Simulation summary

compound & symmetry & system & functional & remark & result & experimental value \\
\hline
double perovskite Ba2ScSbO6 & - & Ge-on-Sb substitution (Ge_Sb), 1 of 4 replaced & HSE06 hybrid DFT & - & calculated widest gap near the Fermi level 4.632 eV; calculated gap between filled and empty levels 0.366 eV; largest spin moment on one atom 0.136 μB & undoped Ba2ScSbO6 (Fm-3m): band gap = 4.2 eV (powder, diffuse reflectance) \\
Bi2MoO6 & P42/mnm, tetragonal & - & HSE06 hybrid DFT & - & calculated widest gap near the Fermi level 1.601 eV; calculated gap between filled and empty levels 1.601 eV & Bi2MoO6 (Pca21): band gap = 2.7 eV (approximate value) \\
ordered CdS0.125Te0.875 & Amm2, orthorhombic & neutral S antisite on the Te site (S_Te) (site 2 of 4), 32-atom host supercell & WC & - & calculated widest gap near the Fermi level 0.312 eV; calculated gap between filled and empty levels 0.312 eV & - \\
AgCd2GaSe4 & I-42m, tetragonal & - & CAM-B3LYP & - & calculated widest gap near the Fermi level 3.811 eV; calculated gap between filled and empty levels 3.811 eV & AgCd2GaSe4 (phase not stated): band gap = 1.74 eV (77 K, approximate value) \\
BaHfN2 & P4/nmm, tetragonal & Ta-on-Hf substitution (Ta_Hf), 1 of 8 replaced & RS-DDH & doubtful: the k-mesh, or the interpolation on it, may be too coarse & calculated widest gap near the Fermi level 1.545 eV; net spin moment of the cell 0.000 μB; largest spin moment on one atom 0.000 μB & undoped BaHfN2 (P4/nmm): band gap = 2.17 eV (polycrystal, optical absorption edge) \\
Ga6AlAs7 & Imm2, orthorhombic & S-on-As substitution (S_As) (site 2 of 4), 1 of 14 replaced & HSE06 hybrid DFT & - & calculated widest gap near the Fermi level 1.103 eV; calculated gap between filled and empty levels 0.000 eV & - \\
NaAu3HfTe4 & P-43m & - & r²SCANh & - & calculated widest gap near the Fermi level 1.382 eV; calculated gap between filled and empty levels 1.382 eV & - \\
ordered Ge0.875Si0.125 & Pm, monoclinic & - & HSE06 hybrid DFT & - & calculated widest gap near the Fermi level 0.529 eV; calculated gap between filled and empty levels 0.529 eV & - \\
chalcopyrite magnesium silicon arsenide & - & Se-on-Si substitution (Se_Si), 1 of 8 replaced & HSE06 hybrid DFT & - & calculated widest gap near the Fermi level 0.684 eV; calculated gap between filled and empty levels 0.684 eV & undoped MgSiAs2 (I-42d): band gap = 1.83 eV \\
Cs2V5O13 & I4mm, tetragonal & neutral O vacancy (Vac_O) (site 3 of 4), 40-atom host supercell & HSE12s & doubtful & calculated widest gap near the Fermi level 2.722 eV & - \\
ordered CuBS1.5Se0.5 & C2, monoclinic & - & LC-ωPBE & - & calculated widest gap near the Fermi level 7.332 eV; calculated gap between filled and empty levels 7.332 eV & - \\
NaGeBiTe3 & P3m1 & neutral Bi vacancy, 24-atom cell & HSE06 hybrid DFT & - & calculated widest gap near the Fermi level 1.014 eV; calculated gap between filled and empty levels 0.000 eV; largest spin moment on one atom 0.150 μB & - \\